Simulation summary

[r²SCAN] Mg6CdHf(BO3)6 (R-3), interstitial O: binding energy of a single interstitial O atom = -0.60 eV, partial atomic volume of a single added O atom = -18.2 Å3, change in total magnetic moment of the cell on adding one O atom = 0.00 μ_B
[r2SCAN+D4] SbAsTe3 (R3m): formation enthalpy = -0.05 eV per atom
[r²SCAN] Pd₃In₂As (Cmcm): formation enthalpy = -0.49 eV per atom
[r²SCAN] ZrTi₄N₆ (Cmcm), Bᵢ: binding energy of a single interstitial B atom = 0.20 eV, partial atomic volume of a single added B atom = 1.5 Å3, change in total magnetic moment of the cell on adding one B atom = 0.00 μ_B
[r2SCAN, against HSE06's band edges] Al₂Si₂O₇ (C2/c), Alᵢ: donor ionisation energy (E_C − E_D) = 1.56 eV, acceptor charge transition level referenced to the VBM = 5.78 eV, deepest defect level measured from the nearest band edge = 2.37 eV
[r²SCAN] HfTi₂N₄ (Cmcm): ρ = 7.62 g/cc, E_hull (compound itself excluded from the hull) = 27 meV/atom, cohesive energy of the solid = 6.72 eV per atom, N(E_F) = 0.06 per eV per atom
[HSE] Ga₂AlN₃ (Imm2): calculated E_g (direct) = 3.79 eV, bandgap calculated with spin–orbit coupling (SOC) = 3.78 eV; vs experiment: Ga2AlN3 (alloy, P63mc): band gap 4.09 eV (film, photoluminescence peak)
[r2SCAN, without spin-orbit coupling, over all directions] Cu2GaBSe4 (I-4): effective mass of electrons = 0.15 m_0